Computed values

* Ni3In2Pb [P6/mmm]: r²SCAN+rVV10 calculated bandgap 0.0 eV
* Al2GaAsSe3 [Pmm2]: hybrid DFT (HSE06) calculated bandgap 2.2 eV
* Pb2GeF6 [P31m]: hybrid DFT (HSE06) calculated bandgap 3.7 eV
* Sr2SiP4 [I-42d]: hybrid DFT (HSE06) calculated bandgap 1.4 eV
* SnMgAc2O6 [R-3]: DD-r²SCANH with spin-orbit coupling calculated bandgap 6.7 eV
* YLiS2 [P-3m1]: DD-r²SCANH with spin-orbit coupling calculated bandgap 3.5 eV
* CaLi4As2 [P63/mmc]: hybrid DFT (HSE06) calculated bandgap 1.4 eV
* ReV2Ti [Fm-3m]: DFT (r2SCAN) calculated bandgap 0.0 eV
* KCuMnS2 [I-4m2]: hybrid DFT (HSE06) calculated bandgap 3.0 eV
* rhombohedral BN: hybrid DFT (HSE06) calculated bandgap 5.5 eV [measured: optical gap 5.95 eV (3-layer polytype, 8 K, micro-photoluminescence)]
* Pb2ZrTiO6 [I4mm]: hybrid DFT (HSE06) calculated bandgap 3.4 eV
* Hg2W2O7 [P-1]: hybrid DFT (HSE06) calculated bandgap 3.6 eV
* ThLa3O4F5 [P-43m]: hybrid DFT (HSE06) calculated bandgap 6.2 eV
* Ta2O3F4 [Cmcm]: hybrid DFT (HSE06) calculated bandgap 4.7 eV
* ZnPtLu [Pnma]: r²SCAN+rVV10 calculated bandgap 0.0 eV
* CaGeI4 [P21/m]: r²SCAN+rVV10 calculated bandgap 2.6 eV
* NbBr2Cl3 [C2/m]: hybrid DFT (HSE06) calculated bandgap 2.7 eV
* PbKF3 [R3c]: hybrid DFT (HSE06) calculated bandgap 5.3 eV
* NbSr3LiN4 [Pnna]: hybrid DFT (HSE06) calculated bandgap 2.9 eV
* SrSiHF7 [P1]: hybrid DFT (HSE06) calculated bandgap 9.4 eV
* In3CaP3 [P3m1]: DFT (r2SCAN) calculated bandgap 1.0 eV
* Al2BaTe4 [I422]: r²SCAN+rVV10 calculated bandgap 1.9 eV
* Zn2Si2As3P [Fmm2]: hybrid DFT (HSE06) calculated bandgap 0.9 eV
* Te2O5 [P21]: DFT (r2SCAN) calculated bandgap 2.4 eV
* Ti2HoNaO6 [Pbcm]: hybrid DFT (HSE06) (remark: 4f levels left out) calculated bandgap 4.5 eV
* GeAsTe [P3m1]: hybrid DFT (HSE06) calculated bandgap 0.0 eV
* NaAsP2Se6 [R3]: hybrid DFT (HSE06) calculated bandgap 2.1 eV
* Lu(BF4)F2 [P21/m]: hybrid DFT (HSE06) calculated bandgap 9.7 eV
* Bi2Tl2Pt [P4bm]: r²SCAN+rVV10 calculated bandgap 0.0 eV
* BaWO2F4 [Cm]: hybrid DFT (HSE06) calculated bandgap 5.7 eV
* CdBiO3 [R3]: DD-r²SCANH with spin-orbit coupling calculated bandgap 1.7 eV
* SnNa [P4/mmm]: r²SCAN+rVV10 calculated bandgap 0.0 eV